Computed values

According to DFT-HSE06, BaTaCoO6 in #149 (parallel spins) has a largest on-site spin moment of 1.806 μB. At the optPBE-vdW level, Ba3FeSn2O9 in #164 (uniaxial [11-20] strain of -1.6%) shows an electronic density of states near the Fermi level (within about 0.4 eV) of 0.106 states/eV per atom, a spin polarization near EF of 39.90 %, a largest on-site spin moment of 3.157 μB, a ΔE vs. the undeformed cell of 1.624 meV/atom and a uniaxial stress (tension positive) of -2.215 GPa. At the DFT-r2SCAN level, LiS2 in #205 shows a mass density of 2.130 g cm⁻³, a mean nearest-neighbor separation of 2.185 Å, a length of lattice vector a of 6.052 Å and a mean first-shell distance ⟨R⟩ for the S site of 1.987 Å. At the DFT-PBEsol level, Au6InSb in Pmm2 (+1.5% uniaxial strain along [100]) shows a mean atomic volume of 18 A^3/atom. When unstrained Ca2SnO4 (Pbam) is measured, the band gap is 5.05 eV. At the DFT-r2SCAN level, calcium orthostannate in #55 (+2% (100) biaxial strain) shows a calculated minimum direct band gap of 3.267 eV. At the LDA (VWN) level, W3S2 in #139 (in the Nb3S2 lattice) shows a calculated band-gap energy of 0.0 eV. According to DFT-r2SCAN, Ca2CoCuO4 in Immm (Immm order with 50% unlike pairs) has a formation energy per atom of -2.0 eV atom⁻¹. At the PBEsol+SOC level, ZrFeZn5 in #123 shows a magnetization M of 0.3 μB/atom. According to DFT-HSE06, CaTiP2O8 in #12 (+2.4% (100) biaxial strain) has a strong-absorption onset (α = 10 μm⁻¹) of 4.651 eV, a reflectance at 589 nm of 8.485 %, an index of refraction at 589 nm of 1.822, an extinction coefficient k at 589 nm of 0.000, an index of refraction at 193 nm of 1.887 and an extinction coefficient k at 193 nm of 0.416. At the DFT-r2SCAN level, AgHgSI in #51 (+0.8% (001) biaxial strain) shows a maximum first-shell S–neighbour separation r_max of 2.548 Å and an out-of-plane strain normal to (001) of -1.157 %. According to DFT-r2SCAN, Ir2RhSe8 in P-1 has a mass density of 8.514 g cm⁻³, a mean nearest-neighbor separation of 2.465 Å, a length of lattice vector a of 6.016 Å, a lattice parameter b of 6.016 Å, a c-axis length of 6.032 Å and a mean first-shell distance ⟨R⟩ for the Se site of 2.494 Å. In the lab, unstrained RhAs (Pnma) shows a volume of 15.09 Å³/atom (diffraction). At the DFT-PBEsol level, cherepanovite (rhodium monoarsenide) (uniaxial [001] strain of -0.8%) shows a mean atomic volume of 15 A^3/atom. At the PBE0 level, HfSnO4 in P-4m2 shows a calculated band-gap energy of 4.1 eV. According to HSE06+D3, C2H4N2Te2 in P21/c has an average electron effective mass of 1.04 m0. According to DFT-r2SCAN, BeCu2GeS4 in Fmm2 has a median optical transition energy of 5.517 eV and an energy relative to the ordered I-4 structure of 27.61 meV/atom. At the r²SCAN+rVV10 level, ScGe2BiTe5 in P3m1 shows a mean atomic volume of 30 A^3/atom. At the DFT-r2SCAN level, Ca5Au2 in C2/c shows a minimum distance from Au to its nearest neighbors of 2.976 Å and a maximum first-shell Au–neighbour separation r_max of 3.636 Å. According to TM, SnHg2Zn3Se6 in C2 (remark: doubtful: it includes the strain energy of another functional's geometry) has a formation energy per atom of -0.3 eV atom⁻¹. According to Stillinger-Weber (force field), Zn2HgS2Te in #44 has an incompressibility of 78 GPa. At the DFT-PBEsol level, Ga3AlBAs5 in #160 (remark: without LO-TO splitting) shows a top zone-centre optical mode of 606 1/cm. At the DFT-r2SCAN level, HfTi2Cr2N5 in #160 (20% unlike-species pairs, R3m ordering) shows a magnetization M of 0.5 μB/atom. According to PET-OMat-S (machine-learned potential), CuAl8 in #139 has an incompressibility of 79 GPa. At the SevenNet-0 (machine-learned potential) level, AgAuGeO2 in #15 (remark: doubtful: it relaxed to a cell whose proportions differ from the given one's by over 8%) shows a mean atomic volume of 17 A^3/atom. At the DFT-r2SCAN level, elpasolite Cs2KGaF6 shows a mass density of 4.484 g cm⁻³, a mean nearest-neighbor separation of 2.235 Å, a length of lattice vector a of 8.979 Å and a mean bond length between the Ga site and its 6 nearest neighbours of 1.913 Å.